Calculated properties

Compound	Symmetry	Functional	Remark	Result	measured
cubic Laves phase ZrCr2	-	HSEsol	-	spin moment of Cr 3.29 μB	-
MnSiO3	P21/c	optB86b-vdW	-	formation energy -2.33 eV per atom	MnSiO3 (P-1): formation enthalpy = -301.3 kcal/mol (291 K, crystalline)
H-phase Ti2AlC	-	MS2	without LO-TO splitting	highest zone-center phonon frequency 660 cm⁻¹	-
K4Ge(P2S6)2	C2/c, monoclinic	revTPSS	-	formation energy -0.71 eV per atom	-
211 MAX phase chromium aluminum carbide	-	PBE+D3	-	bulk modulus 191 GPa	bulk modulus = 165 GPa (MAX phase)
gadolinium orthoferrite (GdFeO3)	-	HSE06+D3	-	highest phonon at Γ with LO-TO splitting 688 cm⁻¹	-
La3LuSe6 (lanthanum lutetium selenide)	Pnnm, orthorhombic	vdW-DF3-opt2	-	lattice constant a 14.631 Å; lattice constant b 17.611 Å; lattice constant c 4.157 Å	a = 14.62, b = 17.574, c = 4.154 Å (single crystal, 193 K, single-crystal X-ray diffraction, on the paper's own axes)
CeRu4Sb12 (cerium ruthenium antimonide)	Im-3, cubic	optB86b-vdW	-	isotropic shear modulus 57.7 GPa; isotropic Young's modulus 145 GPa; isotropic Poisson's ratio 0.258; elastic constant C11 206 GPa; elastic constant C12 46.6 GPa; elastic constant C13 46.6 GPa	C11 = 152 GPa (filled skutterudite, single crystal, 77 K, ultrasonic phase comparison)
covellite copper monosulfide	-	PBE0	-	volume 17.1 Å³ per atom	volume = 16.97 Å³/atom (diffraction)
cubic silicon pyrophosphate	Pa-3, cubic	MS2	-	lattice constant a 7.647 Å	a = 7.48 Å (K6_1 type)
spinel CdCr2S4	Fd-3m	r²SCAN+rVV10	-	cohesive energy 4.04 eV per atom	-
PdPb2 intermetallic	I4/mcm, tetragonal	LDA	-	volume 22.2 Å³ per atom	volume = 22.95 Å³/atom (diffraction)
1T-tin diselenide	-	AM05	it relaxed far from the starting structure	volume 48.0 Å³ per atom	volume = 25.73 Å³/atom (diffraction)
M'-yttrium tantalate	P2/c, monoclinic	BLYP	-	volume 13.3 Å³ per atom	volume = 12.21 Å³/atom (diffraction)
forsterite (magnesium orthosilicate)	Pnma, orthorhombic	BLYP	-	lattice constant a 10.398 Å; lattice constant b 6.078 Å; lattice constant c 4.824 Å	a = 10.187, b = 5.977, c = 4.75 Å (298 K, diffraction, on the paper's own axes)
zero-dimensional perovskite tetracesium lead hexabromide	R-3c, rhombohedral	PET-OMAD, harmonic, on a structure that the potential relaxed and DFT didn't	without LO-TO splitting	highest zone-center phonon frequency 120 cm⁻¹	Cs4PbBr6 (R-3c): highest zone-centre phonon = 126 cm⁻¹ (film, Raman spectroscopy)
AlB2-type ZrB2	P6/mmm	r²SCAN+D3	-	volume 10.2 Å³ per atom	volume = 10.18 Å³/atom (diffraction)
chalcopyrite silver gallium telluride	-	r²SCAN+rVV10	-	lattice constant a 6.327 Å; lattice constant c 12.050 Å	a = 6.301, c = 11.96 Å (chalcopyrite, 298 K)
strontianite (SrCO3)	Pnma	r²SCAN	-	lattice constant a 5.997 Å; lattice constant b 5.114 Å; lattice constant c 8.422 Å	a = 6.023 Å (powder X-ray diffraction, on the paper's own axes)
chromium(III) oxychloride	Pmmn, orthorhombic	optB88-vdW	-	isotropic shear modulus 31.1 GPa; isotropic Young's modulus 76.1 GPa; isotropic Poisson's ratio 0.223; elastic constant C11 151 GPa; elastic constant C12 29.1 GPa; elastic constant C13 16.4 GPa	-
monoclinic lithium zirconate	C2/c, monoclinic	r²SCAN+D3	-	computed band gap 4.45 eV	smallest direct gap = 5.5 eV (powder, UV-vis diffuse reflectance)
chromic sulfate	R-3, rhombohedral	revPBE+D3	D3 may have made this false	volume 12.8 Å³ per atom	volume = 12.30 Å³/atom (diffraction)
α-MgH2	P42/mnm	PET-OMATPES (a learned potential that was trained on r²SCAN), at its own relaxed structure and not DFT's	-	formation energy -0.26 eV per atom	formation enthalpy = -75.3 kJ/mol (rutile)
perovskite neodymium scandate	-	r²SCAN0	-	isotropic shear modulus 94.4 GPa; isotropic Young's modulus 242 GPa; isotropic Poisson's ratio 0.280; elastic constant C11 304 GPa; elastic constant C12 121 GPa; elastic constant C13 136 GPa	-